Computed values

crystal; symmetry; case; lab value; theory; remark; computed band gap [eV]
Zn2TeS; P1; -; ZnS0.5Te0.5 (alloy): band gap 2.36 eV; DFT-LDA; -; 1.09
InSc2YN4; Pmmm; +0.75% biaxial strain in the (010) plane; -; HSE06 hybrid DFT; -; 1.74
SnRuMg2; P63/mmc; on the lattice of Mg2RuGa; -; DFT (PBEsol); -; 0.00
In3PtLa; I4mm; +2% biaxial strain in the (001) plane; -; DFT-LDA; -; 0.00
corundum-type gallium(III) oxide; -; -3.6% biaxial strain in the (10-10) plane; unstrained Ga2O3 (α, corundum, R-3c): band gap 5.1 eV; DFT-LDA; -; 3.09
NiHfP; P-6m2; -1.2% biaxial strain in the (0001) plane; -; HSE06 hybrid DFT; -; 0.00
MgHg2Zn3Te6; P3m1; -; -; optB88-vdW; doubtful: the gap is so narrow that the bands may be crossed or inverted; 0.11
W3HfSe7Te; P3m1; -; -; MS1; -; 0.00
silver aluminium sulfide; Pna21; at 4 GPa; AgAlS2 (I-42d) at ambient pressure: band gap 3.13 eV (single crystal, room-temperature gap); mTASK; -; 4.21
IrPtGeSi; Pmn21; -; -; DFT (PBEsol); -; 0.00
iridium; Cmcm; -; Ir (fcc, Fm-3m): band gap 0 eV (a metal, no gap); HSE06 hybrid DFT; -; 0.00
Al2CuAg; R3m; -; -; HSE06 hybrid DFT; -; 0.00
IrRuCo2Sc2; C2/m; -; -; HSE06 hybrid DFT; -; 0.00
AuAgRuV; Pmmm; -; -; r2SCAN meta-GGA; doubtful; 0.00
Al4As3Bi; P-43m; on the lattice of Ga4As3Bi; -; GW (G0W0 from r²SCAN); -; 1.13
CuRh2Ir2; Cm; at 5 GPa; -; HISS; -; 0.00
AlV3Nb2; R-3m; -; -; AM05+SOC; -; 0.00
D019 GaFe3; P63/mmc; +1.6% uniaxial strain along [0001], other dimensions held; -; r²SCAN+SOC; -; 0.00
Mg2Si2P3As; C2; -; -; DD-r²SCANH; -; 2.16
SnSb2Se2Te2; R3m; -; -; rVV10; -; 0.00
Ge4Si3C; Pm; -; -; HSE06 hybrid DFT; -; 0.00
Hg2Cd3MgTe6; P3m1; +1.2% uniaxial strain along [1-100]; -; HSE06 hybrid DFT; -; 0.83
NbCoMo4; Cmmm; -; -; r²SCAN+rVV10; -; 0.00
anatase titanium dioxide; I41/amd; -; band gap 3.2 eV (anatase); HSE06 hybrid DFT; -; 3.70
Li5H4F; C2/m; -; -; HISS; -; 5.82
AlPdLi2; F-43m; -; -; HSE06 hybrid DFT; -; 0.00
Ge2C3; C2/m; -; -; evGW0@r²SCAN; -; 1.10
Li3H3I2ClBr3; Cm; -0.5% biaxial strain in the (001) plane; -; r2SCAN meta-GGA; -; 4.34
TaNbSi2C4; P3m1; -1.6% uniaxial strain along [11-20]; -; HSE06 hybrid DFT; -; 0.00
TiTeSe4; C2/m; -; -; HSE06+D3(BJ); -; 0.16
ordered Hg0.25Zn0.75Te; Amm2; -; -; HSE06 hybrid DFT; -; 1.36
NbPbP2O8; C2/m; on the lattice of BaNbP2O8; -; r2SCAN meta-GGA; doubtful: a missing or small moment may come from starting with too little spin, or none; 0.00